First-principles data

Task: estimate the GGA-PBEsol result for YTi2AlN4 in P-42m.
Answer: density of electronic states g(E) within roughly 0.4 eV on either side of the Fermi level 0.495 states/eV per atom and energy of mixing ΔE_mix (reference states: Y3AlN4 and Ti3AlN4, both in space group P-43m) 57.55 meV per atom

Q: What does GGA-PBEsol give for In substituting for Ge (site 5 of 7) in Ge7C in P3m1 (1 in 28)?
A: The ΔE_sub is 0.97 eV.

Task: estimate the vdW-DF-C09 result for cadmium at the aluminum position in ScGaAlInO6 in R3 (substituted fraction x = 1/4) (remark: doubtful: a missing or small moment may come from starting with too little spin, or none).
Answer: total spin moment per cell 0.000 μB and maximum local spin moment 0.000 μB

Q: What does GGA-PBE give for Rb2SnF6(10-10) in P-3m1 (d_slab = 10.7 Å)?
A: The mean nearest-neighbour (NN) spacing is 2.211 angstrom, the slab thickness between the outermost nuclei is 8.738 angstrom and the separation of the closest pair of atoms is 1.992 angstrom.

Q: What does GGA-PBE give for SrCu2O3 in Pmmn?
A: The density of electronic states g(E) within roughly 0.4 eV on either side of the Fermi level is 0.311 states/eV per atom.

Q: What does GGA-PBE give for CdInGaSe4 in I-4?
A: The V/N is 28.4 Å³/atom.

Task: estimate the BLYP result for tetragonal TlInTe2.
Answer: E_form -0.44 eV atom⁻¹

Q: What does AM05 give for AlTaCSi(11-20) in R3m (d_slab = 6.1 Å) (remark: doubtful: it includes the strain energy of another functional's geometry)?
A: The surface energy σ is 2.20 J/m².

Q: What does r²SCAN give for Ge substituting for Si (next to 4 Co and 6 Ni) in CoNi3Si2 in Pmc21 (1 in 8)?
A: The density of electronic states g(E) within roughly 0.4 eV on either side of the Fermi level is 0.499 states/eV per atom.

Task: estimate the GGA-PBEsol result for the (100) surface of Ni4As3Bi in Imm2 (7.3 Å film).
Answer: density of electronic states g(E) within roughly 0.2 eV on either side of the Fermi level 0.555 states/eV per atom

Task: estimate the PBE0 result for Sc3AlO6 in R3.
Answer: calculated band-gap energy 7.05 eV

Q: What does r²SCAN give for AgAl5 in C2/m?
A: The V/N is 16.2 Å³/atom.

Q: What does LDA give for a neutral missing titanium atom in zincblende TiC (32-atom supercell)?
A: The total spin moment per cell is 1.981 μB and the maximum local spin moment is 0.128 μB.

Q: What does GGA-PBE give for TaCo2Ag in P4/mmm?
A: The density of electronic states g(E) within roughly 0.4 eV on either side of the Fermi level is 0.403 states/eV per atom, the G_VRH is 96.15 GPa, the modulus of elasticity (Hill average) is 249.4 GPa, the elastic stiffness c11 is 315.1 GPa, the elastic stiffness c12 is 117.0 GPa and the elastic stiffness c13 is 174.4 GPa.

Q: What does optB86b-vdW give for β-GaN(110) (d_slab = 15.9 Å)?
A: The calculated direct band gap is 1.569 eV.
When bulk GaN (zincblende, F-43m) is measured, the band gap is 3.3 eV (0 K, direct).

Task: estimate the revTPSS result for the (111) surface of Cs2TiCl6 in Fm-3m (17.6 Å film).
Answer: calculated band-gap energy 2.46 eV
When Cs2TiCl6 (Fm-3m) is measured, the optical gap is 2.54 eV (film, optical absorption onset).

Task: estimate the LDA result for the neutral zinc self-interstitial in Cd5Zn5S2Te8 in P1 (40-atom simulation cell, with respect to the elemental phases).
Answer: formation energy E_f 1.28 eV

Q: What does r²SCAN give for SnPbS2(110) in P4/mmm (d_slab = 14.6 Å)?
A: The ionization potential is 3.56 eV.

Task: estimate the AM05 result for neutral interstitial carbon in RuCuAl4 in P4/mmm (24-atom simulation cell, with respect to the elemental phases) (remark: doubtful: it includes the strain energy of another functional's geometry).
Answer: formation energy E_f 0.96 eV

Task: estimate the GGA-PBEsol result for the (10-10) surface of NbCu in P63/mmc (10.3 Å film).
Answer: density of electronic states g(E) within roughly 0.2 eV on either side of the Fermi level 0.799 states/eV per atom

Q: What does r²SCAN give for P substituting for O in alpha-Fe2O3 in R-3c (16.7% P)?
A: The spin polarization near the Fermi level is -55.03 %, the total spin moment per cell is 9.036 μB and the maximum local spin moment is 3.434 μB.

Task: estimate the GGA-PBE result for the neutral boron self-interstitial in Zr2Co21B6 in Fm-3m (29-atom supercell).
Answer: density of electronic states g(E) within roughly 0.4 eV on either side of the Fermi level 0.971 states/eV per atom, spin polarization near the Fermi level -39.45 %, total spin moment per cell 18.02 μB and maximum local spin moment 1.653 μB

Q: What does GGA-PBE give for the neutral cobalt self-interstitial in YCoGa5 in P4/mmm (28-atom supercell)?
A: The density of electronic states g(E) within roughly 0.4 eV on either side of the Fermi level is 0.399 states/eV per atom and the spin polarization near the Fermi level is -3.74 %.

Q: What does GGA-PBE give for Pt2Al3 in P-3m1?
A: The E_form is -0.98 eV atom⁻¹.
Experimentally, it has a formation enthalpy of -475 kJ/mol (quoted from the de Boer and Pretorius compilations).